Fe₂Co₃Ge (P-3m1, trigonal), -1% [0001] uniaxial strain
functional: rev-vdW-DF2
net magnetic moment μ: 1.6 μB per atom

ScBrI₂ (Cm, monoclinic)
functional: rSCAN
remark: doubtful: it includes the strain energy of another functional's geometry
E_f: -1.6 eV atom⁻¹

B2Al3P3Sb2 (R3m)
functional: PET-OMAD-S (machine-learned potential)
polycrystalline shear modulus in the Voigt-Reuss-Hill approximation: 38.85 GPa
polycrystalline Young's modulus (Hill): 100.6 GPa
C11: 122.2 GPa
C12: 49.20 GPa
C13: 55.38 GPa
C33: 183.9 GPa

TiAuIn (P6₃/mmc, hexagonal)
functional: PBEsol+SOC
near-Fermi-level density of states (DOS, window half-width ≈ 0.2 eV): 0.966 states/eV per atom

ordered Ge₀.₆Si₀.₄ (R-3m, rhombohedral), (0001)-plane biaxial strain: +4.5%, cell clamped out of plane
functional: GGA-PBEsol
energy relative to the unstrained structure: 48.84 meV/atom
average in-plane stress (tensile positive): 7.192 GPa

TiP-type ZrAs (P6₃/mmc, hexagonal)
functional: r2SCAN meta-GGA
a-axis length: 3.831 angstrom
lattice parameter c: 12.90 angstrom
density: 6.734 g/cc
mean nearest-neighbour (NN) spacing: 2.707 angstrom
d_min(Zr–first shell): 2.675 angstrom
maximum first-shell Zr–neighbour separation r_max: 2.801 angstrom
experiment: a = 3.804, c = 12.867 Å (diffraction)

ZnN₆ (P2₁/c, monoclinic), -1.5% [010] uniaxial strain
functional: r²SCAN+D3(BJ)
maximum first-shell Zn–neighbour separation r_max: 2.036 angstrom
average transverse strain: 0.474 %

Fr2Se2S (Cmc21)
functional: r2SCAN meta-GGA
mean S NN distance: 2.245 angstrom

chalcopyrite CdSnP₂, +2.25% shear deformation between [001] and [100]
functional: GGA-PBEsol
minimum optical phonon frequency ω_min at the Γ point (imaginary modes negative): 56.10 cm⁻¹

LaAgPdIn (R3m)
functional: GGA-PBEsol
B0: 69 GPa

RbAu₃Si (R3m, rhombohedral), +0.5% (11-20) biaxial strain
functional: r2SCAN meta-GGA
energy relative to the unstrained structure: 0.345 meV/atom
average in-plane stress (tensile positive): 0.469 GPa

YAgCuSi₂ (I-4m2, tetragonal)
functional: PET-OMAD-S (machine-learned potential)
remark: without LO-TO splitting
top zone-centre optical mode: 476 cm⁻¹